First-principles data

According to GFN1-xTB (tight binding), Ga4AlP5 (Imm2) has a lowest optical phonon at the zone centre (negative if imaginary) of 72.14 cm⁻¹.

At the hybrid DFT (HSE06) level, tetragonal Fr₂PI₄Br (I4mm) shows a volume of 50.2 Å³ per atom.

According to PET-OMat-S (machine-learned potential), monoclinic Fe₂Pt₃Mn (C2/m) (remark: not the ground state) has a lowest optical phonon at the zone centre (negative if imaginary) of 81.27 cm⁻¹.

At the DFT-LDA level, orthorhombic TaNbN₂ (Cmc2₁) shows a volume of 10.5 Å³ per atom.

According to r2SCAN+rVV10, monoclinic Na₂TlInI₄ (P2/m) (remark: doubtful: it includes the strain energy of another functional's geometry) has a formation energy of -1.22 eV per atom.

At the hybrid DFT (HSE06) level, tetragonal MgAg₂Cu (I4/mmm) (-1.2% biaxial strain in the (110) plane) shows a calculated band gap of 0.00 eV.

According to hybrid DFT (HSE06), NaAg3ZrSe4 (P-43m) (-1% biaxial strain in the (111) plane) has a calculated smallest direct gap of 2.671 eV.

According to hybrid DFT (HSE06), Lu2BiPO6 (R3m) has an electron effective mass of 0.89 electron masses.

According to hybrid DFT (HSE06), MoIr7 (Fm-3m) has a volume of 14.1 Å³ per atom.

At the rSCAN level, cubic HfTaNbAu (F4̄3m) shows a volume of 18.3 Å³ per atom.

At the r2SCAN+D3(BJ) level, orthorhombic ScZr₂AgCu₂Al₃ (Amm2) shows a density of states within about 0.2 eV of the Fermi level of 0.473 states/eV per atom.

According to hybrid DFT (HSE06), cubic AgBC₄N₄ (P4̄3m) (+1.5% uniaxial strain along [111]) has a calculated band gap of 5.98 eV.

At the hybrid DFT (HSE06) level, monoclinic BaSr₃CaO₅ (Cm) shows a bulk modulus of 90 GPa.

According to r2SCAN+SOC, monoclinic YSc₃Ga₂N₆ (P2/m) has an electron effective mass of 0.26 electron masses.

At the DFT (r2SCAN) level, orthorhombic Zr₂AuGa (Pmmm) shows a density of states within about 0.2 eV of the Fermi level of 0.758 states/eV per atom, a mean Fermi velocity of 4.106 10⁵ m/s, a Drude plasma energy (mean over directions) of 4.884 eV and a resistivity times mean free path, ρλ (mean over directions) of 10.62 10⁻¹⁶ Ω m².

At the SevenNet-l3i5 (machine-learned potential) level, MgLa2GaN (P4/mmm) shows a volume of 22.9 Å³ per atom.

According to DFT (r2SCAN), monoclinic K₂NaInI₄ (P2/m) (+0.75% uniaxial strain along [010]) has a calculated band gap of 3.12 eV.

According to N12, cubic CoGeSi (F4̄3m) has a density of states within about 0.2 eV of the Fermi level of 0.425 states/eV per atom, a mean Fermi velocity of 6.569 10⁵ m/s, a shear modulus (Hill average) of 49.97 GPa, a Young's modulus (Hill average) of 136.0 GPa, an elastic constant C11 of 217.4 GPa and an elastic constant C12 of 135.4 GPa.

At the PET-OMat-S (machine-learned potential) level, orthorhombic CsRhS₂ (Immm) shows a shear modulus (Hill average) of 7.43 GPa, a Young's modulus (Hill average) of 20.24 GPa, a highest zone-centre vibration of the computed cell of 408.1 cm⁻¹, a Poisson's ratio (Hill average) of 0.362, a longitudinal speed of sound in a polycrystal of 2.878 km/s and a transverse speed of sound in a polycrystal of 1.337 km/s.

At the HSE03 level, orthorhombic Si₇C (Pmm2) (-2.4% uniaxial strain along [100], other dimensions held) shows an energy relative to the unstrained cell of 6.530 meV/atom and a uniaxial stress, positive in tension of -5.196 GPa.

According to hybrid DFT (HSE06), orthorhombic YGe₃ (Cmcm) has a volume of 20.5 Å³ per atom.

According to HSE06+D3, γ′-GaSe (R-3m) (at 2 GPa) has a calculated band gap of 1.71 eV. As measured, GaSe (phase not stated) at ambient pressure has a band gap of 2.05 eV (298 K).

According to vdW-DF3-opt1, KRb4CuO2Se (P4/mmm) has a volume of 29.4 Å³ per atom.

According to hybrid DFT (HSE06), Zn2HgAsI3 (Pm) (+2.4% biaxial strain in the (010) plane) has a volume of 37.1 Å³ per atom.

According to DFT (PBEsol), tetragonal Mg₃BN₃ (P4/mmm) (-1.6% biaxial strain in the (001) plane) has a volume of 10.4 Å³ per atom. Experimentally, unstrained Mg3BN3 (P63/mmc) has a volume of 12.46 Å³/atom (diffraction).

According to hybrid DFT (HSE06), tetragonal Au₂Cu₂SnSb (I4mm) (-2% biaxial strain in the (001) plane) has a density of states within about 0.2 eV of the Fermi level of 0.278 states/eV per atom, an energy relative to the unstrained cell of 5.417 meV/atom and a mean in-plane stress, positive in tension of -1.999 GPa.

At the DFT (r2SCAN) level, stannite Ag₂ZnSnS₄ (+1% biaxial strain in the (001) plane) shows a lowest optical phonon at the zone centre (negative if imaginary) of 44.99 cm⁻¹.

According to DFT (r2SCAN), rhombohedral Ga₄AlAsBi₄ (R3m) (remark: metallic, and in good metals electrons carry most of the heat; the lattice part leaves out scattering by electrons, so may be too high) has a lowest optical phonon at the zone centre (negative if imaginary) of 26.08 cm⁻¹, a mean lattice thermal conductivity at 300 K of 8.290 W/(m K) and a lattice thermal conductivity across the c axis at 300 K of 9.050 W/(m K).

At the SevenNet-l3i5 (machine-learned potential) level, Y2ZnAl (Immm) shows a volume of 23.4 Å³ per atom.

At the HSE06+D3 level, triclinic GaBr₂I (P1̄) (at 4 GPa) shows a lowest optical phonon at the zone centre (negative if imaginary) of 42.50 cm⁻¹.

At the rev-vdW-DF2 level, rhombohedral GaSCl (R3m) (remark: doubtful: two programs disagree under rev-vdW-DF2) shows a lattice thermal conductivity along the c axis at 300 K of 1.686 W/(m K).

According to GW (G0W0@LDA), monoclinic Na₂YBiO₄ (P2/m) (at 5 GPa) has a calculated smallest direct gap of 3.796 eV.